First-principles data

NaCdP (P63mc) by GGA-PBEsol => elastic modulus C44 6.78 GPa, νH 0.287, longitudinal sound velocity vl (polycrystalline) 3.837 km s⁻¹, transverse acoustic velocity vT in polycrystalline form 2.098 km s⁻¹, ΘD (elastic) 238.1 K
CuAl7 (C2/m), at 6 GPa by GGA-PBEsol => cell volume per atom 14.6 Å³/atom
MnTiO3 (manganese(II) titanate) (R3c), at 8 GPa by r²SCAN (remark: doubtful) => hole eff. mass (directional harmonic avg.) 4.338 m₀
ReTcO6 (P4/mmm) by optB88-vdW => ΔEf -1.78 eV/atom
Sn2O3 (P21/c), on the lattice of Pb2O3 by r²SCAN (remark: doubtful) => electron band mass 1.21 m₀
PtCu5Al6 (Pmmm) by r²SCAN+SOC (remark: doubtful: it includes the strain energy of another functional's geometry) => ΔEf -0.34 eV/atom
InYAl2N4 (Pmm2) by PBE0 => computed direct band gap 2.223 eV
2H-barium manganite (P63/mmc) by GGA-PBE (remark: not the ground state) => highest spin moment of any atom 2.814 Bohr magnetons; vs experiment: ordered moment 1.31 μB (for Mn, 1.7 K, neutron powder diffraction)
FeCo4 (I4/mmm), -2% uniaxial strain along [100] by LDA => magnetic moment per atom 1.71 μB per atom; vs experiment: unstrained Fe0.2Co0.8 (alloy): saturation moment per atom 1.95 μB
MnNi3Al2 (P4/mmm), -2.25% uniaxial strain along [100], other dimensions held by GGA-PBEsol => magnetic moment per atom 0.70 μB per atom
Hf3TiSSe7, sheet, +4% biaxial strain in its plane by GGA-PBEsol => conduction band minimum below the vacuum level 5.38 eV
NbOBrI, isolated sheet by GGA-PBE => electron band mass 0.67 m₀
Ag2Cu3InSn2 (Pm) by MACE-MPA-0 (machine-learned potential) => lowest zone-centre optic mode frequency (negative when imaginary) 34.81 cm^-1
BaSrTi2O6 (BST50) (Cm) by GGA-PBEsol => lowest zone-centre optic mode frequency (negative when imaginary) 95.79 cm^-1, direction-averaged optical dielectric constant 6.184, polarization-averaged long-wavelength refractive index 2.487; vs experiment: Ba0.5Sr0.5TiO3 (alloy, Pm-3m): electronic permittivity 5.72 (298 K, square of refractive index, film deposited at 40% OMR, refractive index squared); Ba0.5Sr0.5TiO3 (alloy, perovskite, Pm-3m): refractive index 2.19 (film, at 850 nm, average over 800-900 nm, Swanepoel envelope)
MnNi2Cu (Cmmm) by MACE-MPA-0 (machine-learned potential) (remark: not the ground state) => K0 151 GPa
ZrLi (Pm-3m) by MACE-MPA-0 (machine-learned potential) => cell volume per atom 18.8 Å³/atom
In8TeS3Se4 (P3m1), -1% uniaxial strain along [1-100] by r²SCAN+D3(BJ) => elastic strain energy 0.573 meV atom⁻¹, applied uniaxial stress (σ > 0 for tension) -0.620 GPa
CoFe3B4 (Pm), -3.6% biaxial strain in the (010) plane by LDA (VWN) => magnetic moment per atom 0.36 μB per atom
Si2CGe (P3m1), -3.6% uniaxial strain along [0001] by PET-OMat-S (machine-learned potential) => lowest zone-centre optic mode frequency (negative when imaginary) 101.2 cm^-1
Ag11CuSn4 (Amm2) by GGA-PBE => ΔEf -0.01 eV/atom
Pb2ZrRuO6 (P4mm) by MACE-MPA-0 (machine-learned potential) => cell volume per atom 14.1 Å³/atom
ordered Sn0.5Ge0.5Se, isolated sheet by rev-vdW-DF2 => IP 4.95 eV
LiAlVP3 (Ama2) by LDA => N(E) within ~0.4 eV of EF 0.401 states/eV per atom
Na2SO4 (Cmcm) by GGA-PBE => cell volume per atom 13.1 Å³/atom; vs experiment: volume 12.57 Å³/atom (diffraction)